DFT results

- Co4IrSi10 (C2/m): MACE-MPA-0 (machine-learned potential) volume per atom 13.5 Å³ per atom
- ScIn3Ga2N6 (Cm): PET-OMat-S (machine-learned potential) volume per atom 14.3 Å³ per atom
- HfZrNb3CN4 (Imm2), -1% biaxial strain in the (001) plane: PET-OMAD-S (machine-learned potential) volume per atom 11.0 Å³ per atom
- Ba2LaNbO6 (C2/m), -1.2% biaxial strain in the (001) plane: PBE volume per atom 16.4 Å³ per atom [measured: unstrained Ba2LaNbO6 (C2/m): volume = 15.61 Å³/atom (300 K, diffraction)]
- ZrSn3S8 (R-3m): PBE volume per atom 24.5 Å³ per atom
- ZrTi3O8 (P2/m): PBE volume per atom 11.3 Å³ per atom
- PbHfO3 (R3m), -1% biaxial strain in the (0001) plane: PBE volume per atom 14.4 Å³ per atom [measured: unstrained PbHfO3 (Pbam): volume = 14.10 Å³/atom (100 K, diffraction)]
- TiTaRu2 (P4/mmm): PBEsol volume per atom 14.8 Å³ per atom